L12 VPt3: calculated and measured properties

Volume. Calculations give 14.82 Å³/atom with HISS, 15.04 Å³/atom with DFT-PBE, 14.82 Å³/atom with DFT-r2SCAN, 14.47 Å³/atom with DFT-PBEsol, 15.42 Å³/atom with LAK, 14.32 Å³/atom with SOGGA, 15.11 Å³/atom with MACE-MPA-0 (machine-learned potential), 14.19 Å³/atom with DFT (LDA), 14.37 Å³/atom with AM05, 15 Å³/atom with CHGNet 0.3.0 (machine-learned potential), 15.1 Å³/atom with SevenNet-0 (machine-learned potential), 15.13 Å³/atom with SevenNet-l3i5 (machine-learned potential), 15.19 Å³/atom with GAM and 14.86 Å³/atom with DFT-HSE06. Measurements give 14.59 Å³/atom (diffraction) and 14.49 Å³/atom (diffraction).

Net moment. Calculations give 0.315 μB/atom with WC, 0.309 μB/atom with LDA (VWN), 0.328 μB/atom with r2SCAN+rVV10, 0.309 μB/atom with DFT (LDA), 0.313 μB/atom with DFT-PBEsol, 0.312 μB/atom with optB88-vdW, 0.379 μB/atom with DFT-HSE06, 0.32 μB/atom with optB86b-vdW+SOC, 0.31 μB/atom with AM05, 0.311 μB/atom with DFT-PBE, 0.314 μB/atom with BEEF-vdW, 0.317 μB/atom with r2SCAN-L, 0.329 μB/atom with rSCAN and 0.345 μB/atom with DFT-r2SCAN. In the lab it is 0.0253 μB (saturation moment per atom, Cu3Au type, atomically ordered) and 0.025 μB (saturation moment per atom, 4.2 K, high-field magnetization to 150 kOe).

Lattice constant a. Calculations give 3.868 Å with DFT-PBEsol, 3.917 Å with DFT-PBE and 3.898 Å with DFT-r2SCAN. Measurements give 3.879 Å (diffraction).